DFT results

ZrFe3 (space group P63/mmc) | r2SCAN | density: 7.48 g/cm³ | energy above competing phases: 273 meV/atom | cohesive energy: 4.80 eV/atom | states at Fermi level: 0.66 per eV per atom
YGe64 (space group P-43m), interstitial Ge | r2SCAN | volume that one added Ge atom takes up: 13.8 Å³ | change of the cell's net moment with one Ge atom added: 0.00 μB
Hf₄ScN₅ (space group R3̄m) | r2SCAN | density: 11.93 g/cm³ | energy above competing phases: 22 meV/atom | cohesive energy: 7.32 eV/atom | states at Fermi level: 0.28 per eV per atom
α-Mg₂SiO₄ | DD-r²SCANH | excess of the least direct gap over the band gap by DD-r2SCANH: 0.00 eV
Ta₃YN₆ (space group Pnma) | LDA | net moment: 0.0 μB/atom
PdSr₄O₆ (112̄0) surface (space group R3̄c) | r2SCAN | ionization energy: 3.6 eV
ZnNiGd (space group P6̄2m) | r2SCAN | volume: 18 Å³/atom
Co2FeAl (space group Fm-3m) | r2SCAN | largest atomic moment: 2.93 μB | magnetisation: 1.29 T | size of the spin polarisation at Fermi level: 64 %; vs experiment: saturation magnetisation = 1.23 T (bulk); CoFe0.5Al0.5 (Pm-3m): ordered moment = 2.68 μB (film, 10 nm, for Fe, 300 K, XMCD sum rules)